Simulation summary

1. PtS2 [R-3m], -3.6% biaxial strain in the (0001) plane: MACE-MPA-0+D3(BJ) (machine-learned potential) volume 19 Å³/atom; vs experiment: unstrained PtS2 (P-3m1): volume 18.26 Å³/atom (diffraction)
2. Ba2Zn4Al2SiGe [Amm2], -1.5% uniaxial strain along [001]: DFT (PBEsol) volume 21 Å³/atom
3. VAu3 [R-3m]: HSE06 hybrid DFT volume 17 Å³/atom
4. In4NSb3 [P3m1]: HSEsol volume 29 Å³/atom
5. Ni2B [P63/mmc]: DFT (PBEsol) volume 9 Å³/atom; vs experiment: Ni2B (I4/mcm): volume 8.82 Å³/atom (diffraction)
6. BaAg2P2 [I4/mmm]: r2SCAN meta-GGA volume 21 Å³/atom
7. SrMg2PtGe [I4mm]: HSE06 hybrid DFT volume 23 Å³/atom
8. Hf2TiNbN [P4/mmm]: r2SCAN meta-GGA volume 17 Å³/atom
9. VAuGa [P-62m]: BEEF-vdW (remark: not the ground state) volume 17 Å³/atom
10. Ge2SnS2Te [P3m1]: PET-MAD-S 1.6 (machine-learned potential) volume 25 Å³/atom
11. Ga4BSb5 [R3m]: DFT (PBEsol) volume 26 Å³/atom
12. half-Heusler HfRuSb: DFT (PBEsol) volume 20 Å³/atom
13. BaCoSiO6 [P312]: SevenNet-l3i5 (machine-learned potential) (remark: not the ground state) volume 13 Å³/atom
14. tetragonal BaO2 [I4/mmm], +0.75% uniaxial strain along [110]: r²SCAN+D4 volume 17 Å³/atom; vs experiment: unstrained BaO2 (I4/mmm): volume 16.52 Å³/atom (diffraction)
15. TiGa2Al [I4/mmm]: DFT (PBEsol) volume 15 Å³/atom
16. InAuSn [I4/mmm]: DFT (PBEsol) volume 23 Å³/atom
17. Cu3Sc3SiSe8 [P-4]: DFT (PBEsol) volume 24 Å³/atom
18. ZrSn2Se6 [R-3]: HSE06+D3(BJ) volume 25 Å³/atom
19. Ca2CuAl3 [R-3m]: DFT (PBEsol) volume 20 Å³/atom
20. LaTi2Si4 [I4/mmm]: r2SCAN meta-GGA volume 17 Å³/atom
21. Mo2CSi [Pmm2]: HSE06 hybrid DFT volume 13 Å³/atom
22. Al2PAs [P-4m2]: DFT-LDA volume 21 Å³/atom
23. HfNbSi2C4 [P3m1], -2.25% biaxial strain in the (0001) plane: HSE06 hybrid DFT volume 12 Å³/atom
24. Li3TaSe4 [P-43m]: DFT (PBEsol) volume 30 Å³/atom